CdSnSb2 (P3m1) by PBE+rVV10L -> mean atomic volume 35.6 Å³ per atom
cubic potassium hexabromotellurate by PET-MAD-S 1.6 (machine-learned potential) -> mean atomic volume 34.4 Å³ per atom; vs measured: volume = 34.47 Å³/atom (diffraction)
Ba3HfZr2O9 (Cmmm) by GGA-PBEsol -> mean atomic volume 14.6 Å³ per atom
Ba2PbSnO6 (P4/mmm) by r²SCAN (remark: doubtful) -> density of states N(E) averaged over approximately EF ± 0.2 eV 0.031 states/eV per atom
Ba2SnTiO6 (Pmm2) by r²SCAN -> formation energy -2.98 eV atom⁻¹
SnSb (tin antimonide) (P4/mmm), ε_[110] = -0.75%, uniaxial by PET-OMAD-S (machine-learned potential) -> mean atomic volume 28.2 Å³ per atom; vs measured: unstrained SnSb (Fm-3m): volume = 28.79 Å³/atom (diffraction)
Ni2TeSe2O8 (C2/c) by r²SCAN -> net spin moment 0.00 Bohr magnetons per atom
orthorhombic platinum silicide by MACE-MPA-0 (machine-learned potential) -> mean atomic volume 15.2 Å³ per atom; vs measured: volume = 14.95 Å³/atom (diffraction)
Ti2Mo2CN3 (P3m1), -0.5% uniaxial strain along [0001] by GGA-PBE -> lattice constant a 2.893 angstrom, c 11.12 angstrom, density 7.044 g/cm^3, mean nearest-neighbor separation 2.157 angstrom, shortest N nearest-neighbour distance 2.140 angstrom, d_max from N to its first coordination shell 2.211 angstrom
RbGd3F10 (Fm-3m) by PBE+U -> maximum atom-resolved spin moment 6.840 μ_B
CdBe3S3Se (P3m1) by PET-MAD-S 1.6+D3(BJ) (machine-learned potential) -> G_VRH 41.69 GPa, E_VRH 106.4 GPa, single-crystal elastic constant C11 131.8 GPa, single-crystal elastic constant C12 48.74 GPa, single-crystal elastic constant C13 41.36 GPa, single-crystal elastic constant C33 194.9 GPa
Mg2Cd2ZnHgTe6 (P1), C2-type order, 75% pairs of dissimilar atoms by r²SCAN -> lattice constant a 6.461 angstrom, cell length b 6.466 angstrom, c 10.18 angstrom, density 5.375 g/cm^3, mean nearest-neighbor separation 2.750 angstrom
K5SeCl3 (P-62m) by revPBE -> calculated band gap 0.91 eV
BaAl2ZrO6 (P4/mmm) by r²SCAN (remark: doubtful: it includes the strain energy of another functional's geometry) -> formation energy -3.19 eV atom⁻¹
LaYAl2O6 (Imm2) by r²SCAN -> mean atomic volume 10.6 Å³ per atom
Co2Ni2TiGe (P3m1), at a pressure of 5 GPa by GGA-PBEsol -> density of states N(E) averaged over approximately EF ± 0.2 eV 0.704 states/eV per atom
ordered Hf0.25Zr0.25Ti0.5Si (Pmmm) by GGA-PBEsol -> formation energy -0.57 eV atom⁻¹
K2MgF4 (I4/mmm) by PET-MAD-S 1.6 (machine-learned potential) -> single-crystal elastic constant C44 21.87 GPa, polycrystalline Poisson's ratio ν (Hill average) 0.262, polycrystalline P-wave velocity 5.741 km/s, vt (polycrystal) 3.263 km/s, Debye temperature from elastic constants 441.2 K
ordered Mg0.5Zn0.5SiO3 (Cm) by GGA-PBE (remark: doubtful: it includes the strain energy of another functional's geometry) -> formation energy -2.23 eV atom⁻¹
HfPtTe4 (P2/m) by rVV10 -> formation energy -0.45 eV atom⁻¹
ordered PbS0.25Se0.25Te0.5 (Pmm2), biaxially strained by +1.6% in the (001) plane by GGA-PBEsol (remark: doubtful: the gap is so narrow that the bands may be inverted) -> electron band mass 0.17 m0
Sc2ZrAs2S2 (Pmmm), (010) in-plane biaxial strain of +3%, no out-of-plane cell relaxation by LDA -> density of states N(E) averaged over approximately EF ± 0.2 eV 0.414 states/eV per atom, total energy per atom referenced to zero strain 29.05 meV atom⁻¹, mean in-plane stress (negative in compression) 6.963 GPa
CaPbHf2O6 (P4/mmm) by GGA-PBEsol -> mean atomic volume 13.6 Å³ per atom
Pt4S2SeTe5 (P3m1) by r²SCAN -> density of states N(E) averaged over approximately EF ± 0.4 eV 0.473 states/eV per atom